First-principles data

Q: What does DFT (PBEsol) give for orthorhombic NiThO (Cmcm)?
A: The shear modulus is 39 GPa and the Young's modulus is 106 GPa.

Task: estimate the r2SCAN meta-GGA result for hexagonal Lu4Ni3Si3I (P-6m2).
Answer: shear modulus 36 GPa and Young's modulus 96 GPa

Q: What does r2SCAN+rVV10 give for cubic Sr6Zn3In2Sn2Se16 (I2_13)?
A: The shear modulus is 19 GPa and the Young's modulus is 49 GPa.

In experiments on HfO2 (P21/c), the shear modulus is 109.2 GPa (powder, sonic resonance at room temperature). In experiments on HfO2 (phase not stated), the Young's modulus is 220 GPa.
Q: What does r2SCAN meta-GGA give for orthorhombic HfO2 (Pca2_1)?
A: The shear modulus is 119 GPa and the Young's modulus is 302 GPa.

Task: estimate the r2SCAN+rVV10 result for monoclinic Na2TiS3 (C2/m).
Answer: shear modulus 34 GPa and Young's modulus 84 GPa

Q: What does r2SCAN meta-GGA give for tetragonal ordered PdIn0.5Ga0.5 (P4/mmm)?
A: The shear modulus is 37 GPa and the Young's modulus is 102 GPa.

Task: estimate the r2SCAN+U result for tetragonal K2Cu4O(SO4)4 (P-42_1c).
Answer: shear modulus 22 GPa and Young's modulus 53 GPa

Q: What does r2SCAN meta-GGA give for tetragonal Sc2HfIr2Au2 (I4/mmm)?
A: The shear modulus is 50 GPa and the Young's modulus is 137 GPa.